Calculated properties

Q: What does SevenNet-0+D3(BJ) (machine-learned potential) give for LiRb2Cs3Sb2 (R-3m, #166) (remark: without LO-TO splitting)?
A: The top zone-centre optical mode is 257 1/cm.

Task: estimate the PBEsol result for ZnAu2Y2 (Cmmm, #65) (remark: without LO-TO splitting).
Answer: top zone-centre optical mode 184 1/cm

Task: estimate the rVV10 result for Zr2SiAsTe2 (P-4m2, #115) (biaxially strained by +1.5% in the (001) plane) (remark: without LO-TO splitting).
Answer: top zone-centre optical mode 315 1/cm

Q: What does r2SCAN give for In3Al2P2Sb3 (R3m) (remark: without LO-TO splitting)?
A: The top zone-centre optical mode is 344 1/cm.

Task: estimate the optB88-vdW result for Zn2OsY3 (P4/mmm, #123) (remark: without LO-TO splitting).
Answer: top zone-centre optical mode 202 1/cm

Task: estimate the r2SCAN result for CdK2SiS3Te (Cm, #8) (remark: without LO-TO splitting).
Answer: top zone-centre optical mode 519 1/cm

Task: estimate the PET-OMAD-S (machine-learned potential) result for zincblende aluminium antimonide (shear strain of +2.25% between the [110] and [001] directions) (remark: without LO-TO splitting).
Answer: top zone-centre optical mode 313 1/cm
Experimentally, unstrained AlSb (F-43m) has a highest zone-centre phonon of 319 cm⁻¹ (infrared reststrahlen reflectivity).

Task: estimate the PBEsol result for ZrHf2C2 (R-3m, #166) (remark: without LO-TO splitting).
Answer: top zone-centre optical mode 582 1/cm

Task: estimate the r2SCAN result for Pt3Co (Pm-3m, #221) (shear strain of +2.4% between the [110] and [001] directions) (remark: without LO-TO splitting).
Answer: top zone-centre optical mode 203 1/cm

Q: What does vdW-DF-cx give for Sn2Rh (Fm-3m, #225) (remark: without LO-TO splitting)?
A: The top zone-centre optical mode is 163 1/cm.

Task: estimate the PET-OMAD-S (machine-learned potential) result for Al4Ga2N3As3 (Pmm2, #25) (remark: without LO-TO splitting).
Answer: top zone-centre optical mode 604 1/cm

Q: What does r2SCAN give for CoTa2 (I4/mcm, #140) (remark: without LO-TO splitting)?
A: The top zone-centre optical mode is 328 1/cm.

Q: What does HISS give for Zn2PdMg (P4/mmm, #123) (remark: without LO-TO splitting)?
A: The top zone-centre optical mode is 291 1/cm.

Q: What does CHGNet 0.3.0 (machine-learned potential) give for RhMn (Pm-3m, #221) (biaxially strained by +1.6% in the (110) plane) (remark: without LO-TO splitting)?
A: The top zone-centre optical mode is 118 1/cm.

Task: estimate the PET-OMat-S+D3(BJ) (machine-learned potential) result for Cd6S5Se (C222) (remark: without LO-TO splitting).
Answer: top zone-centre optical mode 287 1/cm

Task: estimate the MEAM (force field) result for Cu2Ni (I4/mmm, #139) (-0.8% [110] uniaxial strain) (remark: without LO-TO splitting).
Answer: top zone-centre optical mode 242 1/cm

Q: What does HSE06 give for NbCsNa2O4 (I-42m, #121) (biaxially strained by -1% in the (001) plane) (remark: without LO-TO splitting)?
A: The top zone-centre optical mode is 833 1/cm.

Task: estimate the PBEsol result for ordered Mg0.25Cd0.75O (Cmmm, #65) (remark: without LO-TO splitting).
Answer: top zone-centre optical mode 491 1/cm

Q: What does LDA give for ordered Mg0.875Zn0.125 (Fm-3m, #225) (remark: without LO-TO splitting)?
A: The top zone-centre optical mode is 299 1/cm.

Q: What does HSE06 give for Hg2PdY3 (P-3m1, #164) (remark: without LO-TO splitting)?
A: The top zone-centre optical mode is 154 1/cm.

Q: What does r2SCAN give for bismuth oxyselenide (Bi2O2Se) (I4/mmm, #139) (remark: without LO-TO splitting)?
A: The top zone-centre optical mode is 435 1/cm.

Task: estimate the vdW-DF2 result for Si3C (P-3m1, #164) (remark: without LO-TO splitting).
Answer: top zone-centre optical mode 706 1/cm

Q: What does PBEsol give for ordered Sn0.1Si0.9 (Imm2, #44) (remark: without LO-TO splitting)?
A: The top zone-centre optical mode is 498 1/cm.

Q: What does r2SCAN give for ZnBaLiF6 (P312, #149) (remark: without LO-TO splitting)?
A: The top zone-centre optical mode is 457 1/cm.

Task: estimate the r2SCAN result for AuAgIn3Sn (Pmm2) (at 4.5 GPa) (remark: without LO-TO splitting).
Answer: top zone-centre optical mode 168 1/cm

Q: What does PBEsol give for ordered Mg0.8Zn0.2O (R-3m, #166) (biaxially strained by -1.6% in the (0001) plane) (remark: without LO-TO splitting)?
A: The top zone-centre optical mode is 687 1/cm.

Q: What does r2SCAN give for Cr3Si-type PtV3 (-1.5% [110] uniaxial strain) (remark: without LO-TO splitting)?
A: The top zone-centre optical mode is 278 1/cm.

Task: estimate the HSE06 result for RhY2Mg (P4/mmm, #123) (remark: without LO-TO splitting).
Answer: top zone-centre optical mode 220 1/cm

Q: What does PET-OMAD-S (machine-learned potential) give for PtRhIrTi (Pmmm, #47) (-1.5% [100] uniaxial strain) (remark: without LO-TO splitting)?
A: The top zone-centre optical mode is 219 1/cm.

Q: What does r2SCAN give for ScAlN2 (P-4m2) (-1% biaxial strain in the (001) plane) (remark: without LO-TO splitting)?
A: The top zone-centre optical mode is 682 1/cm.

Q: What does HSE06+D3 give for CuCOBr (Pmn2_1, #31) (remark: without LO-TO splitting)?
A: The top zone-centre optical mode is 2216 1/cm.

Task: estimate the r²SCAN+D3(BJ) result for triiodoborane (BI3) (P6_3/m, #176) (remark: without LO-TO splitting).
Answer: top zone-centre optical mode 686 1/cm